## silver fluoride Ag₃F₄ (space group P2₁/c, #14)
r2SCAN results
remark: the magnetic order is undecided
total magnetic moment per atom: 0.1 Bohr magnetons per atom

## ordered UAs₀.₅P₀.₅ (space group C2/c, #15)
r2SCAN results
remark: the crystal is unstable
energy release (−ΔE) for reaction with water ice: 2.19 eV per molecule

## rubidium titanium fluoride Rb₄Ti₃F₁₂ (space group I4/mmm, #139)
r2SCAN+U results
E_f: -3.4 eV atom⁻¹

## strontium scandium niobium oxide Sr₂ScNbO₆ (space group Fm-3m, #225)
r2SCANh results
theoretical electronic band gap: 4.1 eV

## TiCoB (space group P-62m), compare: mixture
LDA against the same mixture results
formation energy with respect to competing phases (LDA): -82 meV per atom

## TlSbO₃ (space group P-3, #147)
r2SCAN+rVV10 results
density ρ: 6.62 g/cc
energy relative to competing phases: 138 meV per atom
cohesive energy: 4.03 eV atom⁻¹

## NiMn₁₂Cl₂₁F₅ (space group P1, #1)
r2SCAN+U+rVV10 results
atomic volume: 21 Å3/atom

## rubidium titanium chloride RbTiCl₄ (space group Cmcm, #63)
r2SCAN+U+rVV10 results
total magnetic moment per atom: 0.0 Bohr magnetons per atom

## IrSi₃P₃ (space group Cm, #8)
HSE06 results
theoretical direct gap Eg^dir: 2.52 eV
expt.: smallest direct gap 1.8 eV (powder, diffuse reflectance)

## yttrium iron cobalt silicide YFeCoSi₂ (space group P4/nmm, #129)
r2SCAN results
remark: the magnetic order is undecided
maximum local moment m_max: 2.53 Bohr magnetons
μ_0M_s: 0.00 T
abs((N_↑ − N_↓)/(N_↑ + N_↓)) at EF: 0.0 %
ferromagnetic stabilization energy relative to the lowest competing magnetic order: -3.3 meV per magnetic atom

## La-Ir-Zn compound LaIrZn (space group P-62m, #189)
r2SCAN results
atomic volume: 21 Å3/atom

## magnesium scandium selenide (space group Imma, #74)
r2SCAN results
density ρ: 4.40 g/cc
energy relative to competing phases: 36 meV per atom
cohesive energy: 4.64 eV atom⁻¹

## half-Heusler NbFeBi
r2SCAN results
shear modulus G: 63 GPa
Young's modulus of elasticity: 166 GPa

## gadolinium cobalt boride GdCo₃B₂ (space group P6/mmm, #191)
r2SCAN results
E_f: -0.3 eV atom⁻¹

## Ni₃(OH)₂F₄ (space group Pmn2₁, #31)
r2SCAN+U results
theoretical direct gap Eg^dir: 4.19 eV

## matlockite-type strontium fluorobromide (space group P4/nmm, #129)
PBE results
theoretical direct gap Eg^dir: 5.00 eV

## KCd4As3 (space group P4/mmm)
r2SCAN+rVV10 results
density ρ: 5.73 g/cc
energy relative to competing phases: 28 meV per atom
cohesive energy: 2.24 eV atom⁻¹

## Sc-Fe-Ir compound ScFe₂Ir₅ (space group I4/mmm, #139)
PBE results
maximum local moment m_max: 2.42 Bohr magnetons
μ_0M_s: 0.00 T
abs((N_↑ − N_↓)/(N_↑ + N_↓)) at EF: 0.0 %
ferromagnetic stabilization energy relative to the lowest competing magnetic order: -89 meV per magnetic atom

## Rb2HfI6 (space group P-3m1)
r2SCAN+rVV10 results
density ρ: 4.93 g/cc
energy relative to competing phases: 28 meV per atom
cohesive energy: 3.26 eV atom⁻¹

## Hg2CrMoF6 (space group I4/mmm)
PBE results
density ρ: 3.90 g/cc
energy relative to competing phases: 147 meV per atom
cohesive energy: 3.58 eV atom⁻¹
DOS at EF: 1.08 per eV per atom

## samarium zirconium fluoride SmZrF₇ (space group P2₁, #4)
PBE0 results
atomic volume: 16 Å3/atom
expt.: volume 15.87 Å³/atom (diffraction)

## LaPdSi3 (space group I4mm)
PBE results
total magnetic moment per atom: 0.0 Bohr magnetons per atom

## ytterbium iron silicide YbFe₂Si₂ (space group I4/mmm, #139)
r2SCAN results
total magnetic moment per atom: 0.9 Bohr magnetons per atom

## cesium iron oxide Cs₂FeO₃ (space group C2/c, #15)
r2SCAN+U results
E_f: -1.5 eV atom⁻¹